Simulation summary

1. fluorite-type AuGa2: MS2 aggregate shear modulus 20.1 GPa, isotropic Young's modulus 56.0 GPa, Poisson coefficient ν in the isotropic approximation 0.396, elastic constant C11 107 GPa, elastic constant C12 80.6 GPa, elastic constant C13 80.6 GPa
2. CrOCl (space group Pmmn): revPBE+D3 aggregate shear modulus 32.0 GPa, isotropic Young's modulus 77.2 GPa, Poisson coefficient ν in the isotropic approximation 0.207, elastic constant C11 146 GPa, elastic constant C12 25.9 GPa, elastic constant C13 14.8 GPa
3. yttrium gallium garnet (Y3Ga5O12): r2SCAN0 aggregate shear modulus 97.0 GPa, isotropic Young's modulus 248 GPa, Poisson coefficient ν in the isotropic approximation 0.279, elastic constant C11 310 GPa, elastic constant C12 126 GPa, elastic constant C13 126 GPa [experiment: shear modulus = 92 GPa (garnet, single crystal, average from measured elastic constants, Brillouin scattering), Young's modulus = 235 GPa (garnet, single crystal, average from measured elastic constants, Brillouin scattering), Poisson's ratio = 0.28 (garnet, single crystal, average from measured elastic constants, Brillouin scattering), C11 = 290 GPa (garnet), C12 = 117.3 GPa (ultrasonic velocities)]
4. barium magnesium fluoride (BaMgF4) (space group Cmc2_1): revPBE aggregate shear modulus 25.3 GPa, isotropic Young's modulus 65.2 GPa, Poisson coefficient ν in the isotropic approximation 0.289, elastic constant C11 110 GPa, elastic constant C12 29.4 GPa, elastic constant C13 55.4 GPa [experiment: shear modulus = 33.18 GPa (orthorhombic, 293 K, Hill average of measured single-crystal constants, ultrasonic pulse), Poisson's ratio = 0.269 (orthorhombic, 293 K, Hill average of measured single-crystal constants, ultrasonic pulse)]
5. Be (space group P6_3/mmc): rVV10 aggregate shear modulus 161 GPa, isotropic Young's modulus 339 GPa, Poisson coefficient ν in the isotropic approximation 0.0525, elastic constant C11 320 GPa, elastic constant C12 29.5 GPa, elastic constant C13 10.3 GPa [experiment: shear modulus = 136 GPa (hcp), Young's modulus = 310 GPa (hcp), Poisson's ratio = 0.032 (polycrystal, 295 K), C11 = 292.3 GPa (hcp, single crystal, 298 K), C12 = 26.7 GPa (hcp, single crystal), C13 = 14 GPa (single crystal, 300 K)]
6. ErVO4 (space group I41/amd): HSE06 aggregate shear modulus 57.2 GPa, isotropic Young's modulus 152 GPa, Poisson coefficient ν in the isotropic approximation 0.326, elastic constant C11 261 GPa, elastic constant C12 51.1 GPa, elastic constant C13 92.2 GPa [experiment: C11 = 256.6 GPa (Brillouin scattering), C12 = 53 GPa (Brillouin scattering), C13 = 79 GPa (Brillouin scattering)]
7. rock-salt KCl (space group Fm-3m): SCAN aggregate shear modulus 11.5 GPa, isotropic Young's modulus 29.2 GPa, Poisson coefficient ν in the isotropic approximation 0.273, elastic constant C11 51.6 GPa, elastic constant C12 6.4 GPa, elastic constant C13 6.4 GPa [experiment: shear modulus = 9.4 GPa (sylvite, isotropic polycrystal average), Young's modulus = 24 GPa (298 K, forged single crystal), Poisson's ratio = 0.29 (rocksalt), C11 = 40.9 GPa (single crystal, 298 K, adiabatic), C12 = 6.9 GPa (cubic, single crystal, 298 K, adiabatic)]
8. skutterudite CoSb3: LDA aggregate shear modulus 66.5 GPa, isotropic Young's modulus 164 GPa, Poisson coefficient ν in the isotropic approximation 0.234, elastic constant C11 217 GPa, elastic constant C12 46.0 GPa, elastic constant C13 46.0 GPa [experiment: shear modulus = 57 GPa (skutterudite, 298 K, 95% dense), Young's modulus = 148 GPa (skutterudite, 298 K, 99% dense), Poisson's ratio = 0.23 (skutterudite, 298 K, 99% dense)]
9. rock-salt TaC (space group Fm-3m): PBE+D3 aggregate shear modulus 232 GPa, isotropic Young's modulus 568 GPa, Poisson coefficient ν in the isotropic approximation 0.223, elastic constant C11 780 GPa, elastic constant C12 122 GPa, elastic constant C13 122 GPa [experiment: shear modulus = 220 GPa (B1, 300 K), Young's modulus = 538 GPa (preferred value), Poisson's ratio = 0.24 (face centered cubic), C11 = 550 GPa (B1, single crystal, neutron data), C12 = 150 GPa (B1, single crystal, neutron data)]
10. hcp Gd (space group P6_3/mmc): revPBE aggregate shear modulus 22.6 GPa, isotropic Young's modulus 54.9 GPa, Poisson coefficient ν in the isotropic approximation 0.212, elastic constant C11 63.7 GPa, elastic constant C12 20.1 GPa, elastic constant C13 12.9 GPa [experiment: shear modulus = 22.2 GPa (300 K), Young's modulus = 55.8 GPa (α, close-packed hexagonal, 300 K), Poisson's ratio = 0.254 (hcp), C11 = 67.83 GPa (single crystal, 300 K), C12 = 25.6 GPa (hexagonal, single crystal, 298 K), C13 = 20.7 GPa (single crystal)]
11. zinc-blende CuI: PBEsol aggregate shear modulus 16.7 GPa, isotropic Young's modulus 45.1 GPa, Poisson coefficient ν in the isotropic approximation 0.348, elastic constant C11 62.3 GPa, elastic constant C12 42.8 GPa, elastic constant C13 42.8 GPa [experiment: C11 = 45.1 GPa (sphalerite), C12 = 30.7 GPa (sphalerite)]
12. helvine (Be3Mn4Si3O12S): revPBE+D3 (remark: D3 may have made this false) aggregate shear modulus 40.1 GPa, isotropic Young's modulus 108 GPa, Poisson coefficient ν in the isotropic approximation 0.344, elastic constant C11 155 GPa, elastic constant C12 95.3 GPa, elastic constant C13 95.3 GPa
13. Ca4LaO(BO3)3 (space group Cm): HSEsol aggregate shear modulus 42.6 GPa, isotropic Young's modulus 113 GPa, Poisson coefficient ν in the isotropic approximation 0.323, elastic constant C11 166 GPa, elastic constant C12 70.7 GPa, elastic constant C13 86.3 GPa
14. NiSO4·H2O (space group C2/c): r2SCAN aggregate shear modulus 34.1 GPa, isotropic Young's modulus 87.8 GPa, Poisson coefficient ν in the isotropic approximation 0.289, elastic constant C11 166 GPa, elastic constant C12 71.5 GPa, elastic constant C13 41.4 GPa
15. altaite (PbTe): optB88-vdW aggregate shear modulus 24.7 GPa, isotropic Young's modulus 61.7 GPa, Poisson coefficient ν in the isotropic approximation 0.248, elastic constant C11 113 GPa, elastic constant C12 4.9 GPa, elastic constant C13 4.9 GPa [experiment: shear modulus = 21.1 GPa (300 K, from measured sound speeds, ultrasonic pulse-echo), Young's modulus = 54.1 GPa (300 K, from measured sound speeds, ultrasonic pulse-echo), Poisson's ratio = 0.27 (cubic, polycrystal, 293 K, isotropic average from single-crystal data), C11 = 105.3 GPa (rock salt, 300 K), C12 = 7.64 GPa (altaite, 298 K)]
16. Tl2SeO4 (space group Pnma): r2SCAN0 (remark: it relaxed far from the starting structure) aggregate shear modulus 6.01 GPa, isotropic Young's modulus 16.4 GPa, Poisson coefficient ν in the isotropic approximation 0.367, elastic constant C11 22.5 GPa, elastic constant C12 17.2 GPa, elastic constant C13 15.7 GPa